Ga2OTeI2 (Pmm2) was studied in rev-vdW-DF2, where its volume equals 25.4 A^3/atom.
Cs2SnPbCl3Br3 (Pm) (external pressure of 4.5 GPa) was studied in SevenNet-l3i5+D3(BJ) (machine-learned potential), where its volume equals 30.7 A^3/atom.
ZrTiGe2Si2 (P2) (-0.5% biaxial strain in the (001) plane) was studied in MACE-MPA-0 (machine-learned potential), where its volume equals 16.0 A^3/atom.
Ni3In2PBr (R3m) ((0001) biaxial strain, ε = -2%) was studied in DFT (PBEsol), where its volume equals 15.9 A^3/atom.
Hf2NTe (Pmm2) was studied in MACE-MPA-0 (machine-learned potential) (remark: doubtful: it relaxed to a cell whose proportions differ from the given one's by over 8%), where its volume equals 17.8 A^3/atom.
Within SevenNet-0 (machine-learned potential), HfSn2SiO8 (Pmmm) is found to have a volume of 11.5 A^3/atom.
Within SevenNet-0 (machine-learned potential), the iron nickel boride Fe3NiB4 (Pm) is found to have a volume of 7.9 A^3/atom.
When PtGe (Pnma) is measured, the volume is 16.08 Å³/atom (diffraction). MnP-type PtGe was studied in MACE-MPA-0 (machine-learned potential), where its volume equals 16.8 A^3/atom.
Within rev-vdW-DF2, IF3 (Cmc21) (remark: doubtful) is found to have a volume of 17.8 A^3/atom.
As measured, YZn (Pm-3m) has a volume of 22.56 Å³/atom (diffraction). Within PW91, B2 YZn is found to have a volume of 22.7 A^3/atom.
In experiments on unstrained PbTiO3 (I4/m), the volume is 14.65 Å³/atom (293 K, diffraction). pre-perovskite PbTiO3 ((110) biaxial strain, ε = +2%) was studied in DFT (PBEsol), where its volume equals 14.9 A^3/atom.
Mo6CaS8 (R-3) (+1.6% uniaxial strain along [0001]) was studied in DFT (PBEsol), where its volume equals 17.9 A^3/atom.
Within rev-vdW-DF2, the lead bismuth tantalum oxide Pb2BiTaO6 (Pmm2) is found to have a volume of 17.0 A^3/atom.
Within revTPSS, the Rh-Al compound RhAl3 (Pm-3m) (-1% uniaxial strain parallel to [111]) is found to have a volume of 14.2 A^3/atom.
Experiment gives CdS (F-43m) a volume of 24.81 Å³/atom (diffraction). Within DFT (PBE), the cadmium sulfide CdS (P63/mmc) is found to have a volume of 21.2 A^3/atom.
Within PBE+D3(BJ), Sn2S2SeTe (P3m1) (+1.5% biaxial strain in the (0001) plane) is found to have a volume of 25.7 A^3/atom.
the barium copper lead oxide BaCuPbO4 (I4mm) was studied in DFT (PBEsol), where its volume equals 13.7 A^3/atom.
Within DFT (r2SCAN), YIn2AlO6 (R3) (+1.6% uniaxial strain along [0001]) is found to have a volume of 12.1 A^3/atom.
Within GFN1-xTB (tight binding), ordered GaP0.25As0.75 (R3m) (-1.5% uniaxial strain parallel to [0001]) is found to have a volume of 23.4 A^3/atom.
Measurements on unstrained Gd2O3 (Ia-3) find a volume of 15.80 Å³/atom (293 K, diffraction). Within CHGNet 0.3.0 (machine-learned potential), monoclinic Gd2O3 (C2/m) (-2.4% biaxial strain in the (001) plane) is found to have a volume of 14.4 A^3/atom.
Within DFT (LDA), HfZrS2Se2 (P3m1) ((0001) biaxial strain, ε = +1.2%) is found to have a volume of 22.6 A^3/atom.
ordered In0.25Sc0.75N (Pmm2) was studied in MACE-MPA-0+D3(BJ) (machine-learned potential), where its volume equals 13.4 A^3/atom.
When unstrained Ag2PdP2O7 (C2/c) is measured, the volume is 13.71 Å³/atom (293 K, diffraction). Ag2PdP2O7 (C2/c) ((010) biaxial strain, ε = -2%) was studied in PET-OMat-S (machine-learned potential), where its volume equals 14.5 A^3/atom.
Within DFT (r2SCAN), Ti8Mo4CN3 (P-3m1) (external pressure of 4 GPa) is found to have a volume of 12.9 A^3/atom.